DFT results

Within r2SCAN, a (100) slab of Cu2SrAsSb [P4/nmm] (4.4 Å film) is found to have a DOS near EF (about ±0.2 eV) of 0.432 states/eV per atom.
CuEuOSe [P4/nmm] was studied in PBEsol, where its DOS near EF (about ±0.2 eV) equals 1.558 states/eV per atom, its spin polarisation of the electronic states near the Fermi level equals 86.40 % and its maximum spin magnetic moment on a single atom equals 6.197 μ_B.
Within PBEsol, a (010) slab of FeMnS3 [P2_1/m] (6.5 Å film) (remark: doubtful) is found to have a DOS near EF (about ±0.2 eV) of 0.653 states/eV per atom, a spin polarisation of the electronic states near the Fermi level of -13.57 % and a maximum spin magnetic moment on a single atom of 1.769 μ_B.
A (10-10) slab of Pd6Ca2Sb3 [P-62m] (19.7 Å film) was studied in HSE06 (remark: doubtful), where its DOS near EF (about ±0.2 eV) equals 0.259 states/eV per atom.
Within MS2, tetragonal Fe2B [I4/mcm] is found to have a DOS near EF (about ±0.2 eV) of 0.531 states/eV per atom, a spin polarisation of the electronic states near the Fermi level of -12.87 % and a maximum spin magnetic moment on a single atom of 2.192 μ_B. In the lab, Fe2B (I4/mcm) shows an ordered moment of 1.9 μB (tetragonal CuAl2-type, for Fe).
Within optB86b-vdW, a (100) slab of InGeTe3 [P2_1/m] (11.1 Å film) is found to have a DOS near EF (about ±0.2 eV) of 0.409 states/eV per atom.
A (10-11) slab of Zn4AgAu2 [R-3m] (3.7 Å film) was studied in r2SCAN, where its DOS near EF (about ±0.2 eV) equals 0.277 states/eV per atom.
A (110) slab of Ag3Ti4 [I4/mmm] (6.1 Å film) was studied in PBEsol, where its DOS near EF (about ±0.2 eV) equals 1.495 states/eV per atom.
A (101) slab of AgAu4Mn [P4/mmm] (12.5 Å film) was studied in r2SCAN+rVV10 (remark: not the ground state), where its DOS near EF (about ±0.2 eV) equals 0.312 states/eV per atom and its maximum spin magnetic moment on a single atom equals 4.378 μ_B.
Within LDA, the (110) surface of Ba4SrZn5 [P4/mmm] (11.2 Å film) is found to have a DOS near EF (about ±0.2 eV) of 0.736 states/eV per atom.
Within r2SCAN, a (0001) slab of D019 InNi3 (8.3 Å film) is found to have a DOS near EF (about ±0.2 eV) of 0.772 states/eV per atom, a spin polarisation of the electronic states near the Fermi level of -51.10 % and a maximum spin magnetic moment on a single atom of 0.440 μ_B.
Within PBEsol, NbRhCoGa [F-43m] is found to have a DOS near EF (about ±0.2 eV) of 0.546 states/eV per atom, an average Fermi velocity of 2.006 10⁵ m/s, a spin polarisation of the electronic states near the Fermi level of 1.58 %, a GH of 56.73 GPa, an E_Hill of 156.4 GPa and a single-crystal elastic constant C11 of 244.6 GPa.
Within HSE06, a film, in (001) orientation, of Al3Fe4 (about 10 Å thick ({100} on the underlying cubic axes), with Si for the outermost Al) is found to have a DOS near EF (about ±0.2 eV) of 0.233 states/eV per atom, a spin polarisation of the electronic states near the Fermi level of 34.76 % and a maximum spin magnetic moment on a single atom of 2.877 μ_B.
Within LDA, a film, in (100) orientation, of Cd2Cu9Ca (about 8 Å thick, with Zn for the outermost Cd) (remark: doubtful) is found to have a DOS near EF (about ±0.2 eV) of 0.311 states/eV per atom.
The (11-20) surface of Hf2InN [R3m] (6.4 Å film) was studied in r2SCAN, where its DOS near EF (about ±0.2 eV) equals 0.483 states/eV per atom.
A film, in (110) orientation, of Cu2PdPt (about 8 Å thick, with Ag for the outermost Cu) was studied in PBEsol, where its DOS near EF (about ±0.2 eV) equals 1.069 states/eV per atom.
MoWTa2C4 [P3m1] was studied in HSE06, where its DOS near EF (about ±0.2 eV) equals 0.329 states/eV per atom.
Within r2SCAN+SOC, a film, in (001) orientation, of PtCo (about 7 Å thick, with Rh for the outermost Pt) (remark: doubtful) is found to have a DOS near EF (about ±0.2 eV) of 1.107 states/eV per atom.
SrRuGe3 [I4mm] was studied in HISS, where its DOS near EF (about ±0.2 eV) equals 0.448 states/eV per atom.
The (100) surface of Zr2NbSi2 [P4/mbm] (10.3 Å film) was studied in PBEsol, where its DOS near EF (about ±0.2 eV) equals 0.856 states/eV per atom.
The (010) surface of Hf3Pt2PdZnIn2 [Amm2] (19.3 Å film) was studied in HSE03, where its DOS near EF (about ±0.2 eV) equals 0.424 states/eV per atom.
Within mTASK, a (010) slab of Al3Ag [Pmmn] (8.0 Å film) (remark: doubtful) is found to have a DOS near EF (about ±0.2 eV) of 0.269 states/eV per atom.
Within BEEF-vdW, La3Pt4Ge2 [C2/m] is found to have a DOS near EF (about ±0.2 eV) of 0.665 states/eV per atom.
Within HSEsol, a (010) slab of Pd3Sb2 [Ibam] (10.9 Å film) is found to have a DOS near EF (about ±0.2 eV) of 0.351 states/eV per atom.
The (010) surface of La2YRhPd2Sn3 [Amm2] (19.6 Å film) was studied in BEEF-vdW, where its DOS near EF (about ±0.2 eV) equals 0.541 states/eV per atom.
Within r2SCAN+rVV10, Al3Sc5 [I4/mmm] is found to have a DOS near EF (about ±0.2 eV) of 0.857 states/eV per atom.
The (100) surface of V4Cr5 [I4/mmm] (8.6 Å film) was studied in r2SCAN, where its DOS near EF (about ±0.2 eV) equals 1.081 states/eV per atom.
A (110) slab of Al4Ni2PtRu [P4mm] (10.6 Å film) was studied in optB86b-vdW, where its DOS near EF (about ±0.2 eV) equals 0.448 states/eV per atom.
Within PBEsol, a (10-10) film of YNi2Ge (about 10 Å thick (on the ordered crystal's own axes), with Au for the outermost Ni) is found to have a DOS near EF (about ±0.2 eV) of 0.654 states/eV per atom.
The (010) surface of Ca3YZr2N6 [C2/m] (5.0 Å film) was studied in PBEsol, where its DOS near EF (about ±0.2 eV) equals 0.581 states/eV per atom.
RhIr4Nb5 [P4/mmm] was studied in SG4, where its DOS near EF (about ±0.2 eV) equals 0.832 states/eV per atom.
The (11-20) surface of IrRhCoNi [R3m] (6.6 Å film) was studied in r2SCAN, where its DOS near EF (about ±0.2 eV) equals 1.114 states/eV per atom, its spin polarisation of the electronic states near the Fermi level equals -21.36 % and its maximum spin magnetic moment on a single atom equals 2.240 μ_B.